crystal & space group & system & functional & remark & result & expt. \\
\hline
PbMnSiO4 & Pnma & - & PBE+U & - & lattice parameter a 11.80 Å; unit cell dimension b 6.955 Å; unit-cell edge length c 4.999 Å & - \\
Sn3Si4C3Ge4 & R3m & - & r2SCAN+rVV10 & - & lattice parameter a 3.294 Å; unit-cell edge length c 81.64 Å; density ρ 5.163 g/cm3; mean NN distance 2.208 Å; min. Ge–1NN distance 2.323 Å; longest Ge bond length in the first coordination shell 2.700 Å & - \\
CdHgTe2 & P3m1 & - & GGA-PBEsol & - & lattice parameter a 4.599 Å; unit-cell edge length c 22.63 Å; density ρ 6.827 g/cm3; mean NN distance 2.819 Å & - \\
ordered Sn0.75Ge0.25O2 & Cmmm, no. 65 & - & GGA-PBE & - & lattice parameter a 6.695 Å; unit cell dimension b 6.725 Å; unit-cell edge length c 6.328 Å; density ρ 6.490 g/cm3; mean NN distance 1.996 Å & - \\
Ti3MoSi4 & Pm, no. 6 & uniaxial strain ε = +2% along [010] & GGA-PBE & - & lattice parameter a 4.957 Å; unit cell dimension b 3.740 Å; unit-cell edge length c 6.375 Å; density ρ 4.945 g/cm3; mean NN distance 2.486 Å; min. Mo–1NN distance 2.543 Å & - \\
V2In4O9 & Pbam, no. 55 & - & PBE+U & - & lattice parameter a 7.526 Å; unit cell dimension b 9.121 Å; unit-cell edge length c 7.028 Å & - \\
K4CrPtF12 & R-3m, no. 166 & - & GGA-PBE & - & lattice parameter a 5.987 Å; unit-cell edge length c 29.37 Å; density ρ 3.450 g/cm3; mean NN distance 2.143 Å & - \\
SbFeNi2O6 & R3, no. 146 & (0001) biaxial strain, ε = +2% & GGA-PBE & - & lattice parameter a 5.211 Å; unit-cell edge length c 13.55 Å; density ρ 6.111 g/cm3; mean NN distance 1.987 Å; min. O–1NN distance 1.958 Å; longest O bond length in the first coordination shell 2.214 Å & - \\
Mg4MnNi & P6222 & - & GGA-PBE & - & lattice parameter a 5.240 Å; unit-cell edge length c 14.01 Å & - \\
ordered Mg0.5Zn0.5O & R-3m, no. 166 & - & GGA-PBE & - & lattice parameter a 3.042 Å; unit-cell edge length c 14.81 Å; density ρ 5.108 g/cm3; mean NN distance 2.135 Å; min. Mg–1NN distance 2.122 Å; longest Mg bond length in the first coordination shell 2.122 Å & - \\
3R-LaCuO2 & - & (0001) biaxial strain, ε = +0.75% & GGA-PBE & - & lattice parameter a 3.895 Å; unit-cell edge length c 16.94 Å; density ρ 5.248 g/cm3; mean NN distance 1.977 Å; min. O–1NN distance 1.814 Å; longest O bond length in the first coordination shell 1.814 Å & unstrained LaCuO2 (delafossite, R-3m): a = 3.833, c = 17.092 Å \\
Mo3Ir & Pm-3n & - & r²SCAN & - & lattice parameter a 4.974 Å; density ρ 12.96 g/cm3; mean NN distance 2.560 Å; min. Ir–1NN distance 2.781 Å; longest Ir bond length in the first coordination shell 2.781 Å & a = 4.959 Å (A15) \\
YNi5 & P6/mmm, no. 191 & (0001) biaxial strain, ε = +3% & GGA-PBEsol & - & lattice parameter a 4.953 Å; unit-cell edge length c 3.818 Å; density ρ 7.827 g/cm3; mean NN distance 2.464 Å; min. Y–1NN distance 2.860 Å; longest Y bond length in the first coordination shell 3.127 Å & unstrained YNi5 (CaCu5 type, P6/mmm): density 7.76 g/cm³ (X-ray density from lattice constants); unstrained YNi5 (P6/mmm): a = 4.883, c = 3.967 Å (diffraction) \\
Li12WMoN8 & P-4m2 & - & GGA-PBEsol & - & lattice parameter a 6.626 Å; unit-cell edge length c 4.880 Å; density ρ 3.683 g/cm3; mean NN distance 1.964 Å & - \\
Sr2LuV3O8 & P4mm & - & PBE+U & - & lattice parameter a 3.912 Å; unit-cell edge length c 11.88 Å & - \\
SrCa3Si8 & C222 & -2.4% uniaxial strain along [010] & r²SCAN & - & lattice parameter a 6.164 Å; unit cell dimension b 13.23 Å; unit-cell edge length c 6.174 Å; density ρ 2.852 g/cm3; mean NN distance 2.550 Å; min. Sr–1NN distance 3.116 Å & - \\
α-thallium metal & - & under an applied pressure of 3 GPa & GGA-PBE & doubtful: the k-mesh, or the interpolation on it, may be too coarse & lattice parameter a 3.494 Å; unit-cell edge length c 5.391 Å; mean NN distance 3.367 Å; min. Tl–1NN distance 3.367 Å; longest Tl bond length in the first coordination shell 3.494 Å & Tl (hexagonal, P63/mmc) at ambient pressure: a = 3.46, c = 5.53 Å \\
CoPtCu & P3m1, no. 156 & (0001) biaxial strain, ε = +1.6% & GGA-PBEsol & - & lattice parameter a 2.681 Å; unit-cell edge length c 6.215 Å; density ρ 13.63 g/cm3; mean NN distance 2.527 Å; min. Pt–1NN distance 2.601 Å; longest Pt bond length in the first coordination shell 2.681 Å & - \\
Li2TiWO6 & R3, no. 146 & uniaxial strain ε = -2.4% along [0001] & GGA-PBE & - & lattice parameter a 5.141 Å; unit-cell edge length c 13.38 Å; density ρ 5.554 g/cm3; mean NN distance 1.893 Å; min. O–1NN distance 1.846 Å; longest O bond length in the first coordination shell 2.280 Å & - \\
Pr3Co11B4 & P6/mmm & - & GGA-PBE & - & lattice parameter a 5.153 Å; unit-cell edge length c 9.717 Å & a = 5.14, c = 9.763 Å (diffraction) \\
Mn3IrGe & P212121 & - & GGA-PBE & - & lattice parameter a 6.522 Å; unit cell dimension b 6.563 Å; unit-cell edge length c 6.603 Å & - \\
Sn2GeSe3 & P-3m1, no. 164 & - & GGA-PBE & - & lattice parameter a 4.190 Å; unit-cell edge length c 10.29 Å; density ρ 5.805 g/cm3; mean NN distance 2.944 Å; min. Ge–1NN distance 2.878 Å; longest Ge bond length in the first coordination shell 2.878 Å & - \\
clinoenstatite (MgSiO3) & P21/c & -1.6% biaxial strain in the (010) plane & r²SCAN & - & lattice parameter a 9.225 Å; unit cell dimension b 8.922 Å; unit-cell edge length c 5.083 Å; density ρ 3.275 g/cm3; mean NN distance 1.686 Å; min. O–1NN distance 1.585 Å & MgSiO3 (P21/c): a = 9.619, b = 8.832, c = 5.177 Å (on the paper's own axes); unstrained MgSiO3 (clinoenstatite, P21/c): density 3.21 g/cm³ \\
HfNiAs & Pnma, no. 62 & - & GGA-PBE & - & lattice parameter a 6.441 Å; unit cell dimension b 3.863 Å; unit-cell edge length c 7.329 Å & - \\